Simulation summary

As measured, C22H12N2O2S (P-1) at ambient pressure has a volume of 10.21 Å³/atom (173 K, diffraction). We ran HSE06+D3(BJ) on C22H12N2O2S (space group P-1) (at 2 GPa) and found that its cell volume per atom is 8.9 Å³ per atom.
We ran r²SCAN+SOC on a 2D form of NbSe4Sn (biaxially strained in plane by +3%) and found that its D(E) averaged from about 0.2 eV below to about 0.2 eV above EF is 0.480 states/eV per atom.
When Cu2BiSbS2Cl4 (space group Amm2) is calculated with r2SCAN meta-GGA, the median ħω of optical transitions is 4.767 eV.
In the lab, unstrained N4Si3 (amorphous) shows a band gap of 5.0 eV (stoichiometric). When β-N4Si3 (-2.4% uniaxial deformation along [0001], cell otherwise fixed) is calculated with HSE06@PBE, the computed energy gap is 5.99 eV.